compound, symmetry, case, method, remark, calculated band gap [eV], observed
K2CuNbS4, Fddd, geometry optimized at the r²SCAN+rVV10 level, G0W0 from r2SCAN, -, 3.47, -
Ag2MgSnSe4, I-4, -, GW (G0W0 from r2SCAN), -, 1.59, -
BaBi(PO4)2, P-3, -, HSE06 hybrid DFT, -, 1.05, -
Ce8TaS17, C2/m, -, HSE06 hybrid DFT, -, 0.33, -
CuFe2F8·2H2O, C2/c, -, HSE06 hybrid DFT, -, 4.85, -
Pb3BiV3O12, Cc, on the r2SCAN structure, "G0W0 from r2SCAN, plus r2SCAN's shift by spin-orbit coupling", -, 3.91, -
Ga0.054B0.946N, P63/mmc, randomly substituted solid solution, HSE06 hybrid DFT, "The cell didn't keep the structure that is given, since its layers have bonded to each other (one Ga-N contact between them has closed from 3.33 to 2.06 Å), so its values are those of a distorted form", 5.31, -
La20Fe8C12Te7, Fm-3m, -, r2SCAN meta-GGA, -, 0.00, -
bismuth copper selenium oxide, P4/nmm, -, GW (G0W0 from r2SCAN), -, 1.06, "band gap 0.84 eV (tetragonal ZrSiCuAs-type, powder, UV-Vis-NIR diffuse reflectance)"
ZnAlF6, R-3, -, HSE06 hybrid DFT, -, 0.59, -
Ba4Rh, P2/m, -, r2SCAN+rVV10, -, 0.00, -
RbCd2F6, P-31m, -, HSE06 hybrid DFT, -, 0.31, -
CsVSe2S, P-1, -, HSE06 hybrid DFT, -, 1.44, -
Cr3Ni13, Amm2, -, r2SCAN meta-GGA, -, 0.00, -
Rb2Pu3Se6, C2/m, -, HSE06 hybrid DFT, -, 0.62, -
Bi6Cu3S10I, Pnma, at the r2SCAN geometry, G0W0 from HSE06, -, 1.47, -
LaBO3, Pnma, -, GW (G0W0 from r2SCAN), -, 7.52, -
TlCuZrS3, Cmcm, -, GW (G0W0 from r2SCAN), -, 1.62, -
Na2Ca3BiO6, C2/m, -, HSE06 hybrid DFT, -, 1.10, -
LaO(O2), Cmcm, -, GW (G0W0 from r2SCAN), -, 1.58, -
strontium titanium oxide, R-3c, -, GW (G0W0 from r2SCAN), -, 3.52, "SrTiO3 (Pm-3m): band gap 3.2 eV (powder, photoelectrochemical photocurrent spectrum)"
BiCu2O3, P21/c, -, HSE06 hybrid DFT, -, 0.13, -
Cs2NaCaF6, Fm-3m, -, HSE06 hybrid DFT, -, 0.19, -
CuFe0.25Ga0.75S2, I-42d, randomly substituted solid solution, HSE06 hybrid DFT, -, 1.60, -
SrAg2AsS4, I222, -, r2SCAN meta-GGA, -, 0.00, -
Na3PaPu2Se6, C2/m, -, HSE06 hybrid DFT, -, 0.42, -
tetragonal silver indium disulfide, -, at the r2SCAN geometry, G0W0 from PBE, -, 1.44, "band gap 1.87 eV (chalcopyrite, direct)"
geikielite (magnesium titanium trioxide), -, at the r2SCAN geometry, evGW0, -, 6.26, band gap 3.7 eV (geikielite)
ZnCrF6, R-3, -, GW (G0W0 from r2SCAN), -, 2.89, -
Cs6InS4, P63mc, -, r2SCAN+rVV10, -, 0.48, -
Sr2YAg, P4mm, -, r2SCAN meta-GGA, -, 0.00, -
AgIO3, Pca21, on the r2SCAN+rVV10 structure, G0W0 from HSE06, -, 4.93, band gap 3.4 eV (approximate value)